First-principles data

Q: What does PBE give for Heusler LiNi2Sn (+2% biaxial strain parallel to (110))?
A: The V/N is 13.9 Å3/atom.
Measurements on unstrained LiNi2Sn (Fm-3m) find a volume of 13.25 Å³/atom (diffraction).